{"formula": "LiTi2C", "sg": "R-3m", "xc": "DFT-PBEsol", "net magnetic moment μ [μB per atom]": 0.15}
{"formula": "Sc₂VPO₈", "sg": "I-4m2, no. 119", "case": "at 6 gigapascals", "xc": "PET-OMat-S (machine-learned potential)", "volume per atom [Å³/atom]": 11.1}
{"formula": "PtPd₂Sn intermetallic", "sg": "P4/mmm, no. 123", "xc": "PET-MAD-S 1.6 (machine-learned potential)", "volume per atom [Å³/atom]": 16.1}
{"formula": "PdCu₂Al intermetallic", "sg": "P4/mmm, no. 123", "xc": "LAK", "remark": "doubtful: it includes the strain energy of another functional's geometry", "formation energy from the elements [eV/atom]": -0.33}
{"formula": "Ta2Ni", "sg": "I4/mmm", "xc": "vdW-DF-C09", "volume per atom [Å³/atom]": 15.2, "experiment": "Ta2Ni (I4/mcm): volume 15.55 Å³/atom (diffraction)"}
{"formula": "C₁₀H₁₂N₄O₅S", "sg": "P1, no. 1", "xc": "rVV10", "calculated band gap E_g [eV]": 2.98}
{"formula": "Ni2S2ClI", "sg": "Pmm2", "xc": "rev-vdW-DF2", "volume per atom [Å³/atom]": 20.4}
{"formula": "Ba₃SSe₂", "sg": "P-3m1, no. 164", "case": "+2% (11-20) biaxial strain, out-of-plane dimension fixed", "xc": "DFT (LDA)", "elastic strain energy [meV per atom]": 7.841, "half-trace of the in-plane stress tensor (compression negative) [GPa]": 1.964}
{"formula": "Hf3Zr2TiCu6", "sg": "Cmm2", "case": "on the lattice of Hf3Zr2TiAg6", "xc": "r2SCAN+D3(BJ)", "density of states within about 0.4 eV of the Fermi energy [states/eV per atom]": 0.614}
{"formula": "NdAuIn₃ intermetallic", "sg": "I4mm, no. 107", "xc": "DFT-HSE06", "density of states within about 0.2 eV of the Fermi energy [states/eV per atom]": 0.223, "spin polarization near the Fermi level [%]": 4.89, "maximum local spin moment [μB]": 3.102}
{"formula": "C₈H₈N₂O₂", "sg": "C2/c, no. 15", "case": "at 3 gigapascals", "xc": "GW (G0W0 from PBE)", "calculated direct band gap [eV]": 3.989}
{"formula": "Au3InBi", "sg": "P3m1", "xc": "DFT-r2SCAN", "density of states within about 0.2 eV of the Fermi energy [states/eV per atom]": 0.322}
{"formula": "Mg3MnO4", "sg": "Pmmm", "case": "+1.6% biaxial strain in the (010) plane, other dimensions held", "xc": "PET-OMat-S (machine-learned potential)", "elastic strain energy [meV per atom]": 5.223, "half-trace of the in-plane stress tensor (compression negative) [GPa]": 4.904}
{"formula": "strontium niobium ruthenium oxide (Sr₈NbRuO₁₂)", "sg": "R-3, no. 148", "xc": "DFT-PBEsol", "calculated band gap E_g [eV]": 0.00}
{"formula": "PdSi", "sg": "Pm-3m", "xc": "optB88-vdW", "bulk modulus [GPa]": 125}
{"formula": "mercury lead fluoride (HgPbF₆)", "sg": "R-3, no. 148", "case": "in the unit cell of HgRhF₆", "xc": "DFT-PBEsol", "calculated band gap E_g [eV]": 1.31}
{"formula": "MnCu2SO6", "sg": "R3", "xc": "DFT-HSE06", "remark": "doubtful", "maximum local spin moment [μB]": 4.502}
{"formula": "Sr3MgO4", "sg": "Pm-3m", "xc": "DFT-PBEsol", "ρ_calc [g/cm3]": 4.702, "mean nearest-neighbour distance [Å]": 2.493, "unit-cell edge length a [Å]": 4.987, "average Mg-site bond length (6 nearest neighbors) [Å]": 2.493}
{"formula": "CeCoAs2", "sg": "P4/nmm", "case": "on the lattice of CePdAs2", "xc": "DFT-PBEsol", "spin polarization near the Fermi level [%]": 14.83, "maximum local spin moment [μB]": 0.685}
{"formula": "LiI", "sg": "P63/mmc", "xc": "r2SCAN+D3(BJ)", "volume per atom [Å³/atom]": 26.4, "experiment": "LiI (Fm-3m): volume 27.00 Å³/atom (diffraction)"}
{"formula": "Ca₂LaIn₉ intermetallic", "sg": "I4/mmm, no. 139", "case": "ordering with I4/mmm symmetry, 67% of pairs unlike", "xc": "DFT-r2SCAN", "volume per atom [Å³/atom]": 26.2}
{"formula": "Cr₃Co₄Sn₂ intermetallic", "sg": "P-3m1, no. 164", "xc": "DFT-r2SCAN", "remark": "not the ground state", "net magnetic moment μ [μB per atom]": 1.06}
{"formula": "cesium molybdenum oxide (Cs₃MoO₈)", "sg": "I-42m, no. 121", "xc": "DFT-PBEsol", "threshold energy for strong absorption (10 per micrometer) [eV]": 4.114, "R(589 nm) [%]": 10.99, "RI at 589 nm": 1.992, "optical extinction coefficient at a wavelength of 589 nm": 0.016, "RI at 193 nm": 2.024, "optical extinction coefficient at a wavelength of 193 nm": 1.034}
{"formula": "CoCu₇ intermetallic", "sg": "Fm-3m, no. 225", "xc": "rVV10", "remark": "not the ground state", "volume per atom [Å³/atom]": 12.1}